monoclinic ordered W0.5Mo0.5O3 (No. 4), +2.4% biaxial strain in the (001) plane; WC; average volume per atom 14.0 Å³ per atom
CoNi2Cu2 (R-3m); PET-OMat-S (machine-learned potential); E_form 0.01 eV atom⁻¹
cubic ordered In0.75Ga0.25P (No. 215), -1% uniaxial strain along [111]; DFT (PBEsol); average volume per atom 23.8 Å³ per atom
monoclinic K2Mn3O6Rb2 (No. 12); PBE+U; magnetization M 0.85 μB per atom
xenotime O4PY (No. 141); DFT (PBE); D_calc 4.145 g cm⁻³; ⟨dNN⟩ 1.686 Å; cell length a 6.976 Å; cell parameter along the c axis 6.054 Å; average Y-site bond length (8 nearest neighbors) 2.361 Å; vs experimental value: density 4.307 g/cm³ (xenotime (zircon type), 299 K, X-ray diffraction), a = 6.885, c = 5.982 Å
trigonal C5Si2Sn (No. 156); PET-OMat-S (machine-learned potential); lowest zone-center optical phonon frequency (negative if imaginary) 76.10 1/cm
ReSSe (P63mc); DFT (PBEsol) (remark: doubtful: it includes the strain energy of another functional's geometry); E_form -0.25 eV atom⁻¹
YSn2 (Cmce); SevenNet-0 (machine-learned potential); E_form -0.55 eV atom⁻¹; vs experimental value: YSn2 (Cmcm): formation enthalpy -194.5 kJ/mol (direct isoperibol calorimetry)
rhombohedral ClLuPY (No. 160); DFT (PBEsol); density of electronic states g(E) within roughly 0.2 eV on either side of the Fermi level 0.375 states/eV per atom; Fermi velocity averaged over the Fermi surface 5.154 10⁵ m/s
monoclinic InLi2O4V (No. 10); DFT (PBE); average volume per atom 10.3 Å³ per atom
cubic AlH4Li (No. 215); DFT (PBE); average volume per atom 11.2 Å³ per atom; vs experimental value: AlH4Li (P21/c): volume 11.47 Å³/atom (diffraction)
A15 IrMo3, +1.5% biaxial strain in the (110) plane, other dimensions held; DFT-LDA; density of electronic states g(E) within roughly 0.2 eV on either side of the Fermi level 1.273 states/eV per atom
Mo4S5Se3 (Cm), -3.6% biaxial strain in the (100) plane; PBE+D3(BJ); cell length a 25.55 Å; cell length b 3.081 Å; cell parameter along the c axis 5.333 Å; D_calc 6.319 g cm⁻³; ⟨dNN⟩ 2.409 Å; shortest S–neighbor distance in the first coordination shell 2.374 Å
rhombohedral AgF2Li (No. 166), -3% uniaxial strain along [1-100], other dimensions held; PBE+D3(BJ) (remark: doubtful); directionally averaged hole effective mass (harmonic mean) 1.099 m_0
monoclinic Mo2S8SnZr (No. 3); rev-vdW-DF2; cell length a 5.733 Å; cell length b 7.192 Å; cell parameter along the c axis 5.868 Å; D_calc 4.518 g cm⁻³; ⟨dNN⟩ 2.441 Å; conventional-cell β 90.95 degrees
fcc Hf; r2SCAN meta-GGA; density of electronic states g(E) within roughly 0.2 eV on either side of the Fermi level 1.354 states/eV per atom; Fermi velocity averaged over the Fermi surface 4.544 10⁵ m/s; G_Hill 48.32 GPa; Young's modulus (Voigt–Reuss–Hill average) 125.5 GPa; elastic stiffness c11 139.8 GPa; elastic stiffness c12 85.67 GPa; vs experimental value: Hf (A3, P63/mmc): Young's modulus 137 GPa; Hf (P63/mmc): shear modulus 55.8 GPa (single crystal, Hill average of measured single-crystal constants)
cubic BrCs (No. 225), on the lattice of CsCl; DFT (PBEsol); mean high-frequency relative permittivity 2.876; directionally averaged long-wavelength refractive index 1.696; optical anisotropy Δn (ne − no) 0.000; vs experimental value: unstrained BrCs (CsCl type, Pm-3m): electronic permittivity 2.8 (infrared reflectivity oscillator fit); unstrained BrCs (Pm-3m): refractive index 1.66 (mid-IR optics)
RuPdGe (P4/nmm), -1.5% biaxial strain in the (001) plane; DFT (PBE); average volume per atom 15.5 Å³ per atom
Sb2SeTe2, sheet; r2SCAN meta-GGA; directionally averaged hole effective mass (harmonic mean) 0.298 m_0
orthorhombic HfNbSi4Ti2 (No. 47); PET-OMAD-S (machine-learned potential) (remark: without LO-TO splitting); highest Γ-point phonon frequency 379 1/cm
Na4Au3 (Cmmm), +1% biaxial strain in the (001) plane, other dimensions held; revPBE; calculated band gap 0.00 eV
rhombohedral Co3RhSi4 (No. 146); MACE-MPA-0 (machine-learned potential); E_form -0.65 eV atom⁻¹
trigonal Co2Fe3Pt (No. 164), +3.38% shear strain between [11-20] and [0001]; DFT (PBE); density of electronic states g(E) within roughly 0.2 eV on either side of the Fermi level 0.985 states/eV per atom; degree of spin polarisation around EF -72.21 %; largest local magnetic moment (spin contribution) 2.797 μB
W2Mo2S7Se (Pm); WC (remark: doubtful: it includes the strain energy of another functional's geometry); E_form -1.05 eV atom⁻¹
orthorhombic CrN2Nb (No. 25), -1.2% uniaxial strain along [001]; DFT (PBE); average volume per atom 9.5 Å³ per atom
cubic perovskite CaHfO3, at 6 GPa; HSE06@PBE; calculated minimum direct band gap 5.863 eV
LaSb2As3 (P-6m2), +1.5% biaxial strain in the (10-10) plane; DFT (PBE); strain energy Es 3.680 meV/atom; avg. in-plane stress (+ = tension) 1.493 GPa
tetragonal ordered Sn0.25Ge0.75 (No. 115), +2% uniaxial strain along [110]; DFT (PBE); density of electronic states g(E) within roughly 0.2 eV on either side of the Fermi level 0.054 states/eV per atom
Cl2Mn, sheet; rVV10 (remark: not the ground state); E_form -1.16 eV atom⁻¹
monoclinic AsClO4Y4 (No. 10); GLLB-SC; calculated minimum direct band gap 2.536 eV
hexagonal diamond Si (No. 194), +1% biaxial strain in the (10-10) plane, other dimensions held; HSE06@PBE; calculated minimum direct band gap 1.575 eV; vs experimental value: unstrained Si (Fd-3m): smallest direct gap 3.3 eV (298 K)
orthorhombic Co5Fe8Pd3 (No. 35), +3% biaxial strain in the (001) plane; DFT (PBE); average volume per atom 12.9 Å³ per atom